Calculated properties

compound  symmetry  system  theory  remark  result  expt.
InCuSb  F-43m  -  rSCAN  doubtful  D(E) averaged from about 0.2 eV below to about 0.2 eV above EF 0.396 states/eV per atom; mean Fermi speed 10.29 10⁵ m/s  -
Ga6AlBi7  R3m  -  DFT-PBEsol  -  bulk modulus K 42 GPa  -
HfTi3N2  Imma  -  DFT-PBEsol  -  enthalpy of formation -1.41 eV/atom  -
MoO3  R-3c  -  PET-OMat-S (machine-learned potential)  -  cell volume per atom 13.6 Å^3/atom  MoO3 (Pnma): volume 12.68 Å³/atom (293 K, diffraction)
Nb8MoW  P-1  -  DFT-HSE06  -  D(E) averaged from about 0.4 eV below to about 0.4 eV above EF 0.940 states/eV per atom; ΔH_mix relative to Nb4Mo (I4/m) and Nb4W (I4/m) 1.014 meV atom⁻¹  -
Ga2AlAs3  P3m1  -  DFT-PBEsol  without LO-TO splitting  maximum zone-center phonon frequency (no LO-TO splitting) 363 1/cm  -
cristobalite-type PNO  I212121  -  DFT-r2SCAN  -  Debye temperature from elastic constants 664.2 K  -
hexagonal TiB2  -  -2.25% [11-20] uniaxial strain  DFT (LDA)  -  cell volume per atom 8.0 Å^3/atom  unstrained TiB2 (P6/mmm): volume 8.55 Å³/atom (diffraction)
4H-ZnS  -  -  DFT-PBEsol  -  cell volume per atom 19.2 Å^3/atom  volume 19.81 Å³/atom (4-layer polytype, diffraction)
RhPtNi2Cu4  Fmm2  -  DFT-HSE06  -  net magnetization 0.36 μB/atom  -
TaWNb2P4  Fmm2  -  DFT-r2SCAN  -  D(E) averaged from about 0.2 eV below to about 0.2 eV above EF 0.305 states/eV per atom  -
In4SnGeS2  I-4  -  DFT (LDA)  -  G_VRH 19.94 GPa; Young's modulus (Voigt–Reuss–Hill average) 52.86 GPa; frequency of the highest optical mode at Γ in the computed cell 245.3 1/cm; ΔH_mix relative to In2SnS (I-42d) and In2GeS (I-42d) 5.512 meV atom⁻¹; Poisson's ratio (Voigt–Reuss–Hill average) 0.325; speed of sound (longitudinal, polycrystalline) 3.817 km s⁻¹  -
ScAl4N5  I-4m2  -  DFT-r2SCAN  doubtful  directionally averaged hole effective mass (harmonic mean) 1.310 m_e  -
Ba2STe  R3m  -  MS2  -  cell volume per atom 37.7 Å^3/atom  -
Nb4V2CN5  P3m1  -  SCAN  doubtful: it includes the strain energy of another functional's geometry  enthalpy of formation -1.14 eV/atom  -
YNbO4  P21/c  -  DFT-PBEsol  -  lowest zone-center optical phonon frequency (negative if imaginary) -134.9 1/cm; ε∞ (isotropic average) 5.457; long-wavelength index of refraction (isotropic average) 2.336  -
Sn3SiO8  P3  -  rigid-ion Morse (force field)  -  cell volume per atom 24.6 Å^3/atom  -
half-Heusler ScAuSn  F-43m  -2% uniaxial strain along [001]  HSEsol  -  computed minimum direct energy gap 1.641 eV  -
CuNiGe3O8  Cm  (100) plane strained biaxially by -1.5%  DFT-r2SCAN  without LO-TO splitting  maximum zone-center phonon frequency (no LO-TO splitting) 761 1/cm  -
Zr3C2  P-3m1  +0.75% biaxial strain in the (11-20) plane  DFT-HSE06  -  cell volume per atom 15.7 Å^3/atom  -
Cu3SbTe4  I-42m  -  PET-OMAD-S (machine-learned potential)  -  C44 23.85 GPa; Poisson's ratio (Voigt–Reuss–Hill average) 0.359; speed of sound (longitudinal, polycrystalline) 3.529 km s⁻¹; transverse wave speed cT in a polycrystalline solid 1.656 km s⁻¹; Debye temperature from elastic constants 184.2 K  -
Li2InAlSe3S  Cm  -  DFT-PBEsol  -  frequency of the highest optical mode at Γ in the computed cell 420.6 1/cm; ΔH_mix relative to Li2InAlSe4 (I-42m) and Li2InAlS4 (I-42m) 1.968 meV atom⁻¹  -
In3Te2S2  C2/m  -  DFT-r2SCAN  -  bulk modulus K 44 GPa  -
Ag2CuGaF6  C2/m  -  PBEsol+D3(BJ)  without LO-TO splitting  maximum zone-center phonon frequency (no LO-TO splitting) 572 1/cm  -